Crystal, Space group, observed, Functional, Volume [Å³/atom]
Sr3Pd20P6, Fm-3m, -, r2SCAN, 16.1
Ca2Rh, C2/m, -, r2SCAN, 26.7
Rb2Li14Pb3O14, Immm, -, r2SCAN, 11.2
C5H7N5O6, P-1, "volume = 9.41 Å³/atom (294 K, diffraction)", r²SCAN+rVV10, 8.7
SrBi2InO6, R3, -, r2SCAN, 15.5
CsAgHfSe3, P21/m, -, r²SCAN+rVV10, 28.1
Sc12Ni5Al, Immm, -, r2SCAN, 19.4
HfNb2Ga2, P4/mbm, -, r2SCAN, 17.4
CuNiPtO4, Imma, -, r²SCAN+U, 10.9
Ba3Pb2SbO9, P-1, -, r2SCAN, 15.6
K8In11, R-3c, -, r2SCAN, 38.8
YbPtO3, Cmcm, -, r2SCAN, 11.6
Mg2RuGa3, Cmcm, -, r2SCAN, 16.3
La6SnGe2Te3, C2/m, -, r²SCAN+rVV10, 33.4
Ba2Pd4CuSb3, P-4m2, -, r2SCAN, 23.3
Ba6PtTi5O18, P3m1, -, r2SCAN, 13.4